cubic AlNbO4 (aluminum orthoniobate) (No. 216) | DFT (PBEsol) | shear modulus (Hill average): 20.41 GPa | Young's modulus (Hill average): 57.11 GPa | elastic constant C11: 112.2 GPa | elastic constant C12: 85.81 GPa | elastic constant C44: 27.30 GPa
cubic ordered Na0.25Li0.75Br (No. 221) | DFT (r2SCAN) | bulk modulus: 26 GPa
cubic TiNbVW (No. 216) | DFT (PBEsol) | lowest optical phonon at the zone centre (negative if imaginary): 166.6 cm⁻¹
tetragonal SiC (carborundum) (No. 136), -1.6% (001) biaxial strain | WC | energy relative to the unstrained cell: 8.833 meV/atom | mean in-plane stress, positive in tension: -7.598 GPa
tetragonal Sr4ZnIn (No. 123) | DFT-LDA | computed band gap: 0.00 eV
NaCd2AlS4 (I-42m) | DFT (r2SCAN) | static dielectric constant: 7.8
PdO2 (R-3m) | LDA+U | volume: 11.1 Å³ per atom
wurtzite CdSe (P63mc), -1.5% uniaxial strain along [11-20] | TPSS | computed smallest direct gap: 0.778 eV; vs measured: unstrained CdSe (P63mc): band gap = 1.82 eV (8 K, wavelength-modulated reflectivity)
Sr4MgCdP2As2 (Pm) | DFT (PBEsol) (remark: without LO-TO splitting) | highest zone-center phonon: 324 cm⁻¹
NbNi2 (Fd-3m) | DFT (PBEsol) (remark: without LO-TO splitting) | highest zone-center phonon: 397 cm⁻¹
trigonal ordered In0.25Al0.75N (No. 156), at p = 8 GPa | DFT (r2SCAN) | lowest optical phonon at the zone centre (negative if imaginary): 95.03 cm⁻¹ | mean lattice thermal conductivity at 300 K: 110.3 W/(m K) | lattice thermal conductivity across the c axis at 300 K: 145.8 W/(m K) | lattice thermal conductivity along the c axis at 300 K: 39.32 W/(m K) | mean lattice thermal conductivity at 300 K with a single isotope of each element: 111.0 W/(m K)
hexagonal Fe3GaSi2 (No. 191) | MACE-MPA-0 (machine-learned potential) | volume: 13.6 Å³ per atom